DFT results

Calculations on α-NaAlH4 (001) with r2SCAN yield a surface energy of 0.2 J/m².
With HSE06, we obtain for cubic K2UZrO6 (Fm-3m) a calculated band gap of 3.9 eV.
With r2SCAN, we obtain for orthorhombic CaMgIn (Pnma) a density of 3.61 g/cm³, an energy above competing phases of 6 meV/atom, a cohesive energy of 2.48 eV/atom and a states at Fermi level of 0.57 per eV per atom.
With PBEsol, we obtain for cubic Ti3AuN (Pm-3m) (remark: the magnetic order is undecided) a magnetic moment of 0.1 μB per atom.
Calculations on tetragonal Ac3Th (P4/mmm) with r2SCAN yield a formation energy of 0.1 eV per atom.
Calculations on NaMgIn2 (P4/nmm) with PET-MAD, harmonic (on a structure that the potential relaxed and DFT didn't) yield a lowest optical phonon at Γ (negative if imaginary) by a learned potential of 29 cm⁻¹, a highest phonon at Γ without the LO shift by a learned potential of 223 cm⁻¹, a lowest phonon among the waves that double the cell (negative if imaginary) by a learned potential of 16 cm⁻¹, a most imaginary phonon (negative, or 0 if there is none) by a learned potential of 0 cm⁻¹, a top of the phonon spectrum by a learned potential of 233 cm⁻¹ and a mean phonon frequency by a learned potential of 115 cm⁻¹.
With PBEsol, we obtain for trigonal CaAl2Si2 (P-3m1) a volume of 21 Å³ per atom. As measured, CaAl2Si2 (P-3m1) has a volume of 21.11 Å³/atom (diffraction).
Calculations on hexagonal Zn2Mo3O8 (P6_3mc) with r2SCAN yield a density of 6.36 g/cm³, an energy above competing phases of -31 meV/atom and a cohesive energy of 5.27 eV/atom.
Calculations on cubic Cs2NaGaF6 (Fm-3m) with r2SCAN yield a calculated band gap of 7.2 eV.
With HSE06, we obtain for TlSnCl3 (R3c) a calculated least direct gap of 2.68 eV.
With r2SCAN, of the electrons alone, at long wavelengths, we obtain for tetragonal NaAuF4 (P4/mbm) a refractive index of 1.551 and a birefringence of 0.039.
With HSE06, we obtain for monoclinic Ba(N3)2 (C2/m) a formation energy of -0.1 eV per atom. Experiment gives Ba(N3)2 (P21/m) a formation enthalpy of -5.3 kcal/mol.
With r2SCAN, we obtain for tetragonal LiTiSiAs (P4/nmm) a volume of 15 Å³ per atom.
Calculations on orthorhombic K2LiBAs2 (Pmmn) with r2SCAN+rVV10 yield a density of 3.02 g/cm³, a cohesive energy of 3.01 eV/atom and a states at Fermi level of 0.343 per eV per atom.
With r2SCAN, we obtain for tetragonal AgO (I4_1/acd) a spin polarisation of the current, negative for the minority spin of 0.0 %, a lowest plasma frequency of any direction of 1.80 eV, a highest plasma frequency of any direction of 4.25 eV, a resistivity times mean free path of 20.4 10⁻¹⁶ Ω m², a resistivity times mean free path, along the best axis of 10.2 10⁻¹⁶ Ω m² and a resistivity times mean free path, along the worst axis of 40.9 10⁻¹⁶ Ω m².
Calculations on cubic MnPd2Cu (Fm-3m) with r2SCAN yield a density of 9.79 g/cm³, an energy above competing phases of 14 meV/atom, a cohesive energy of 4.18 eV/atom and a states at Fermi level of 0.20 per eV per atom.
Calculations on Zr3Be2SiB3 (Amm2) with a learned potential, on a structure that the potential relaxed and DFT didn't yield a volume by a learned potential, on a structure that it relaxed and DFT didn't of 11.95 Å³ per atom, a formation energy by a learned potential, on a structure that it relaxed and DFT didn't of -0.784 eV per atom and an energy above rivals by a learned potential, on a structure that it relaxed and DFT didn't of 63 meV per atom.
With r2SCAN+rVV10, we obtain for K3Be2F7 (C2/c) (no spin) a calculated least direct gap of 7.55 eV.
Calculations on rhombohedral Ti2Be3Zn (R-3m) with r2SCAN yield a largest atomic moment of 0.93 μB, a magnetisation of 0.41 T, a size of the spin polarisation at Fermi level of 32 % and a lead of parallel spins over the best other order of 72 meV per magnetic atom.
Calculations on tetragonal CsRhCd4As2 (P4/mmm) with r2SCAN yield a formation energy of -0.2 eV per atom.
With r2SCAN, we obtain for cubic BaAg7O8 (Pm-3) a density of 7.65 g/cm³, an energy above competing phases of 61 meV/atom, a cohesive energy of 3.30 eV/atom and a states at Fermi level of 0.38 per eV per atom.
Calculations on tetragonal K2PdBr6 (I4/m) with r2SCAN+rVV10 yield a magnetic moment of 0.0 μB per atom.
Calculations on TiRhAu2 (Pmmn) with r2SCAN yield a volume of 16 Å³ per atom.
With PBEsol, we obtain for tetragonal YbIrIn5 (P4/mmm) a product of λ and the phonons' mean square energy of 31 meV² and a logarithmic mean energy of the phonons that couple of 9.5 meV.